Computed values

Formula & Symmetry & Case & lab value & Functional & Remark & Result \\
\hline
Gd$_2$Fe$_{21}$B$_6$ & No. 225 & - & - & PBE+U & - & formation energy -0.14 eV per atom \\
Li2HfTeO6 & R3 & - & - & GW (G0W0@PBE) & - & calculated smallest direct gap 6.029 eV \\
L10 TiGa & - & uniaxial [001] strain of -2.4% & - & DFT-PBEsol & - & lowest optical phonon at the zone centre (negative if imaginary) 208.0 cm⁻¹ \\
InGaSbAs & No. 25 & - & - & PET-MAD-S 1.6 (machine-learned potential) & - & bulk modulus 51 GPa \\
CTiO$_4$ & No. 65 & - & - & SCAN & - & lowest optical phonon at the zone centre (negative if imaginary) -814.1 cm⁻¹ \\
ordered Au$_3$Sn$_{0.5}$Ge$_{0.5}$ & No. 25 & - & - & PET-OMAD-S (machine-learned potential) & - & bulk modulus 126 GPa \\
Ba$_3$RhSbO$_7$ & No. 107 & - & - & DFT-PBEsol & - & formation energy -2.09 eV per atom \\
MnFe2Ru2Ni7 & Pmmm & - & - & DFT (LDA) & - & calculated band gap 0.00 eV \\
LaTaTe & P4/nmm & at 8 GPa & - & DFT-r2SCAN & - & volume 26.6 Å³ per atom \\
Tl$_4$GaAlSb$_6$ & No. 6 & - & - & PET-OMat-S (machine-learned potential) & - & volume 35.9 Å³ per atom \\
Ga$_2$SiTe & No. 156 & (0001)-plane biaxial strain: +2% & - & PBE+D4 & without LO-TO splitting & highest zone-center phonon 352 cm⁻¹ \\
Zn$_2$GeSiN$_4$ & No. 7 & (100)-plane biaxial strain: -0.5% & - & DFT-PBE & - & hole mass (harmonic mean over directions) 0.697 m_e; energy relative to the unstrained cell 0.877 meV/atom; mean in-plane stress, positive in tension -2.011 GPa \\
ordered In$_{0.5}$Al$_{0.5}$P & No. 156 & - & In0.5Al0.5P (zincblende random alloy, F-43m): smallest direct gap = 2.6 eV (film, low-temperature optical absorption) & HSE06@PBE & - & calculated smallest direct gap 2.369 eV \\
Ge5Si9 & R3m & -4.5% biaxial strain in the (0001) plane & - & MACE-MPA-0 (machine-learned potential) & - & volume 20.0 Å³ per atom \\
La$_2$Ag$_3$Ni$_3$Al$_4$ & No. 38 & - & - & vdW-DF-C09 & - & volume 17.8 Å³ per atom \\
mercury monoxide & No. 186 & - & - & DFT-PBE & - & elastic Debye temperature 112.3 K \\
TiNbGe$_2$Si$_2$ & No. 5 & +0.75% shear deformation between [100] and [010] & - & DFT-PBE & - & mean distance to the nearest neighbour 2.599 Å; shortest distance from Nb to its first shell of neighbours 2.624 Å; longest distance from Nb to its first shell of neighbours 2.886 Å \\
rock-salt barium monosulfide & No. 225 & (001)-plane biaxial strain: +1.5% & unstrained BaS (Fm-3m): volume = 32.58 Å³/atom (diffraction) & SevenNet-l3i5 (machine-learned potential) & - & volume 34.4 Å³ per atom \\
InGaSb2 & Cm & +2.4% biaxial strain in the (100) plane & unstrained Ga0.5In0.5Sb (alloy, F-43m): band gap = 0.34 eV & DFT-PBEsol & - & calculated band gap 0.00 eV \\
SnZnO$_2$ & No. 11 & - & - & r²SCAN+rVV10 & - & formation energy -1.38 eV per atom \\
ordered Zr$_{0.5}$Ti$_{0.5}$O$_2$ & No. 65 & (001)-plane biaxial strain: -2% & - & DFT-r2SCAN & - & hole mass (harmonic mean over directions) 1.853 m_e \\
CoBC & P-6m2 & at 1.5 GPa & - & DFT-PBE & - & magnetic moment 0.55 μB per atom \\
α-dicobalt silicide & - & - & - & DFT (LDA) & - & magnetic moment 0.11 μB per atom \\
CoNiSnSi & No. 99 & using the CoNiGeSi cell parameters & - & LAK & doubtful & density of states within about 0.2 eV of the Fermi level 0.420 states/eV per atom \\
Hf$_3$ZrSe$_4$Te$_4$ & - & two-dimensional structure, under an in-plane biaxial strain of +3% & - & DFT-PBE & - & mean distance to the nearest neighbour 2.774 Å; height between the outermost atoms 3.248 Å; shortest distance from Se to its first shell of neighbours 2.694 Å; longest distance from Se to its first shell of neighbours 2.720 Å \\
Li$_2$SbTaO$_6$ & No. 146 & - & - & DFT-PBE & without LO-TO splitting & highest zone-center phonon 713 cm⁻¹ \\
In$_3$AlP$_2$As$_2$ & No. 8 & ε$_{biax}$ = +2% in the (001) plane, all other strains zero & - & DFT-PBEsol & - & mean distance to the nearest neighbour 2.516 Å; shortest distance from In to its first shell of neighbours 2.559 Å; longest distance from In to its first shell of neighbours 2.683 Å \\
AuAg & P-6m2 & - & - & PET-OMAD-S (machine-learned potential) & - & shear modulus (Hill average) 36.28 GPa; Young's modulus (Hill average) 100.2 GPa; energy relative to the CuPt type structure 5.52 meV/atom; Poisson's ratio (Hill average) 0.381; longitudinal speed of sound in a polycrystal 3.533 km/s; transverse speed of sound in a polycrystal 1.550 km/s \\
ordered Ti$_{0.5}$Hf$_{0.5}$Ge & No. 187 & - & - & r²SCAN+rVV10 & doubtful: it includes the strain energy of another functional's geometry & formation energy -0.41 eV per atom \\
PbBe$_2$Ge$_2$ & No. 129 & uniaxial [100] strain of +1.5% & - & DFT-PBEsol & - & volume 16.8 Å³ per atom \\
potassium acid fluoride & No. 140 & (110)-plane biaxial strain: -2.4% & unstrained KHF2 (I4/mcm): highest zone-centre phonon = 1450 cm⁻¹ (infrared absorption between 90 and 293 K) & DFT (LDA) & without LO-TO splitting & highest zone-center phonon 1795 cm⁻¹ \\
TiNbSi$_2$ & No. 225 & - & - & optB88-vdW & - & volume 15.6 Å³ per atom \\